Calculated properties

formula  space group  case  method  result  experiment
K2Mg2Si2O7  P-31m, #162  -  DFT (r2SCAN)  cell volume per atom 11 Å3/atom  -
Ti3MoGa2 intermetallic  P-3m1, #164  -  DFT (r2SCAN)  cell volume per atom 16 Å3/atom  -
Zn2GeSe4(102) surface  I-42m, #121  -  r²SCAN+rVV10  surface energy σ 0.6 J m-2  -
MgZnSe2  Pmn21  -  r²SCAN+rVV10  maximum directional lattice thermal conductivity at room temperature from the Boltzmann transport equation with r2SCAN 13.89 W/m-K  -
wurtzite-derived orthorhombic ZnSnN2  Pna21, #33  -  derived from AMSET without the carriers' screening of phonons (r²SCAN's bands fitted to HSE06's, with spin-orbit coupling), and from the phonons' Boltzmann equation (r²SCAN)  p-type zT_max at 600 K with κ_lat extrapolated from 300 K 0.0469  -
Hf5Cu3 intermetallic  P4/mmm, #123  -  DFT (r2SCAN)  incompressibility 126 GPa  -
CaRh6Sn4 intermetallic  P-6m2, #187  -  r²SCAN+rVV10  G-modulus 50 GPa; Young's modulus 135 GPa  -
fluorite-type CoSi2  Fm-3m  -  DFT-PBEsol  ΔH_f -0.6 eV/atom  formation enthalpy -24.6 kcal/mol (298 K)
scandium gallium telluride Sc7Ga2Te2  C2/m, #12  wavelength: 633, thickness: 10  DFT-PBEsol  a* − b* -2.9  -
ScPd  Pm-3m  -  DFT (r2SCAN)  G-modulus 40 GPa; Young's modulus 109 GPa  -
yttrium arsenide Y4As3  R-3m, #166  -  r²SCAN+rVV10  spin polarization of the current (negative for minority spin) 0.00 %; root mean square Fermi velocity 3.66 10⁵ m/s; lowest intraband plasma frequency over all polarization directions 1.09 eV; resistivity × mean free path (ρλ) 39.4 10⁻¹⁶ Ω m²; ρ × λ (best axis) 28.8 10⁻¹⁶ Ω m²; resistivity × electron MFP, worst axis 149.1 10⁻¹⁶ Ω m²  -
Ag2CdSiTe3S  P1, #1  -  DFT (r2SCAN)  computed Kane energy at the minimum direct band gap 2.63 eV  -
beta-Y2Si2O7  C2/m  -  Boltzmann equation in the hybrid HSE06  relative weight of the Wigner coherence term in κ_lat at room temperature (BTE with the HSE06 hybrid functional) 3.00 %; anisotropy factor κ_lat(max)/κ_lat(min) at room temperature from the BTE with the HSE06 hybrid functional 1.57; smallest principal value of the HSE06 BTE lattice thermal conductivity tensor at room temperature 7.36 W/m-K; mode-averaged relative phonon linewidth ⟨Γ/ω⟩ (HSE06 + BTE, 300 K) 1.60 %; directionally averaged HSE06 κ_L at room temperature 9.36 W/m-K  thermal conductivity 6.3 W/(m K) (polycrystal, 295 K, steady-state thermoreflectance)
titanium indium carbide Ti3InC4  Pm-3m, #221  (211) facet  DFT (r2SCAN)  work function φ 3.9 eV  -
cesium protactinium oxide Cs4PaO5  I4, #79  (112) facet  DFT (r2SCAN)  surface energy σ 0.3 J m-2  -
VSbO5  Cc, #9  -  DD-r²SCANH with spin-orbit coupling  computed electronic band gap 4.5 eV  -
potassium indium telluride KInTe2  I4/mcm, #140  -  r²SCAN+rVV10  cell volume per atom 34 Å3/atom  volume 33.53 Å³/atom (diffraction)
Nb4MoMn  P4/mmm  (110) surface, no spin  DFT (r2SCAN)  work function φ 4.4 eV  -
potassium vanadium oxide KVO3  Pbcm, #57  -  r²SCAN+U  cell volume per atom 16 Å3/atom  volume 15.87 Å³/atom (diffraction)
lanthanum gallium oxide La3Ga5O12  Ia-3d, #230  -  r²SCANh  cell volume per atom 13 Å3/atom  -
2H-LiNbSe2  P63/mmc, #194  -  r²SCAN+rVV10  magnetic moment per atom 0.0 μ_B/atom  -
Ga4GeSb2Se  I-4, #82  -  DFT (r2SCAN)  incompressibility 56 GPa  -
gahnite (ZnAl2O4)  -  -  DFT (r2SCAN)  Debye velocity v_D 5.38 km/s; maximum sound velocity over all directions 9.44 km/s; minimum acoustic velocity v_min over all propagation directions 3.89 km/s; acoustic impedance Z (polycrystal) 40.8 MRayl; amorphous limit of the lattice thermal conductivity at room temperature from the Cahill model 1.60 W/m-K  -
TaNiAl intermetallic  Amm2, #38  -  DFT (r2SCAN)  density 10.61 g/cm^3; energy relative to competing phases 34 meV per atom; cohesive energy 5.86 eV/atom; electronic density of states at the Fermi level N(E_F) 0.77 per eV per atom  -
hafnium cobalt silicide Hf3Co4Si4  Immm, #71  -  DFT (r2SCAN)  magnetic moment per atom 0.2 μ_B/atom  -
YMg2Pd5 intermetallic  I4/mmm, #139  -  DFT (r2SCAN)  imaginary part of the interband dielectric function averaged over 800–2500 nm 31.9; mean absorption cross section per unit volume of a small sphere in water at wavelengths from 700 to 1350 nm 7.2 μm² per μm³; mean absorption cross section per unit volume of a small sphere in water at wavelengths from 400 to 700 nm 15.8 μm² per μm³  -
Y6FeSi2S14  P3, #143  -  hybrid DFT (HSE06)  computed electronic band gap 2.5 eV  -
silver zinc indium selenide AgZnInSe3  Cm, #8  -  phonons at Γ and the response to a field (r²SCAN+rVV10)  zero-frequency dielectric constant ε(0) given to AMSET 10.8; effective polar phonon energy 26 meV  -
scandium bismuth selenide Sc4Bi3Se  R-3m, #166  -  DFT (r2SCAN)  ΔH_f -1.1 eV/atom  -
Y2Zr2N3  R-3m  -  DFT (r2SCAN)  incompressibility 144 GPa  -
NbSe5  Cmcm  -  r²SCAN, from the optical spectrum  Drude plasma frequency 3.41 eV  -
calcium oxide CaO3  Aea2, #41  -  GW (G0W0 from r²SCAN)  computed electronic band gap 6.0 eV  -